Within r2SCAN+D3(BJ), Bi2In2STe5 [P2/m] is found to have a calculated bandgap of 0.0 eV.
Within HSEsol, a nanosheet of Bi2O2BrI [P4mm, #99] (2L) is found to have a calculated bandgap of 2.2 eV. As measured, bulk Bi2O2BrI (alloy, P4/nmm) has a band gap of 1.81 eV (diffuse-reflectance absorption edge).
PdAgF4 [P2_1/c, #14] was studied in DFT-HSE06 (remark: doubtful: a missing or small moment may come from starting with too little spin, or none), where its calculated bandgap equals 0.0 eV.
A (001) slab of CuGaOS [P2_1/c, #14] (14.7 Å thick film) was studied in HSEsol, where its calculated bandgap equals 1.8 eV.
Ta2CrCo [P4/mmm] was studied in DFT-HSE06, where its calculated bandgap equals 0.0 eV.
The (100) surface of RuCoNi [C2/m] (5.2 Å film) was studied in DFT-r2SCAN, where its calculated bandgap equals 0.0 eV.
Within DFT-HSE06, a (001) slab of Mg2La8In [C2/m, #12] (7.6 Å thick film) is found to have a calculated bandgap of 0.0 eV.
A (110) slab of Ir4Rh4Ni [I4/mmm, #139] (11.3 Å thick film) was studied in r2SCAN+rVV10, where its calculated bandgap equals 0.0 eV.
Within DFT-HSE06, a (001) slab of TiTa [P4/nmm, #129] (12.9 Å thick film) is found to have a calculated bandgap of 0.0 eV.
A (001) slab of TaNb3O8 [Immm, #71] (3.5 Å thick film) was studied in DFT-PBEsol, where its calculated bandgap equals 0.0 eV.
A nanosheet of ThOPo [P4/nmm, #129] (2L) was studied in HSE06+D3(BJ), where its calculated bandgap equals 1.3 eV.
A (100) slab of RbNaSe [P4/nmm, #129] (9.6 Å thick film) was studied in DFT-HSE06, where its calculated bandgap equals 2.5 eV.
Within DFT-HSE06, AgAu3Hg4Se3S [P1, #1] is found to have a calculated bandgap of 1.0 eV.
Within TPSSh, CdGeAsP [I2_12_12_1, #24] is found to have a calculated bandgap of 1.0 eV.
The (11-20) surface of Mg2Pd3Sb [P-3m1] (9.1 Å film) was studied in DFT-HSE06, where its calculated bandgap equals 0.0 eV.
A (010) slab of La6Co2N [C2/m, #12] (7.7 Å thick film) was studied in DFT-r2SCAN, where its calculated bandgap equals 0.0 eV.